With DFT-r2SCAN, we obtain for a (31-1)-oriented surface of Hf2Ti2N3 (C2/m) (remark: on (31−1), with the saddle 0.16 eV below the gas) a ΔE‡_diss from NH3(g) (r²SCAN) of 0.00 eV.
With DFT-r2SCAN, we obtain for Ag2MgGeO4 (Pc) a compression modulus of 97 GPa.
Calculations on a (20-1)-oriented surface of Sn5Se7 (C2/m) with r2SCAN+rVV10 yield an E_surf of 0.29 J m⁻².
In the lab, Ga1.5Al0.5O3 (alloy, monoclinic beta, C2/m) shows a band gap of 5.15 eV (film, XPS energy loss onset). Calculations on ordered Ga1.5Al0.5O3 (R-3) with r2SCAN+rVV10 yield a computed direct band gap of 4.39 eV.
Calculations on Ag2CuPO4 (P1) with DFT-r2SCAN yield a G-modulus of 22 GPa and an E-modulus of 60 GPa.
Calculations on Ba4Hf3O10 (I4/mmm) with r2SCAN+rVV10 yield a net spin moment of 0.00 μB per atom.
Calculations on BeGeAs2 (I-42d) with HSE06 with spin-orbit coupling where it matters, at 300 K yield a HSE06 density-of-states hole mass m_dh of 0.41 m_0.
With the study of adsorption in HSE06 (starting from r2SCAN's structures), we obtain for the (110) surface of MnGa2I8 (C2/m) a CO adsorption energy (HSE06) of -0.01 eV.